Simulation summary

vdW-DF-cx run on AlB2-type scandium diboride finished: aggregate shear modulus = 200 GPa, aggregate Young's modulus = 448 GPa, isotropic Poisson's ratio = 0.119, C11 = 503 GPa, C12 = 48.8 GPa, C13 = 71.6 GPa [measured: Young's modulus 480 GPa (experiment quoted from Levchenko et al.)]
vdW-DF-cx run on tetragonal barium molybdate finished: C33 = 84.4 GPa, C44 = 28.3 GPa, C66 = 34.8 GPa
optB88-vdW run on tetragonal indium in No. 139 finished: bulk modulus K = 35 GPa [measured: bulk modulus 41.1 GPa (300 K)]
r2SCAN+rVV10 run on In2Te3 in Imm2 finished: atomic volume = 36.0 Å3/atom [measured: In2Te3 (F-43m): volume 35.18 Å³/atom (diffraction)]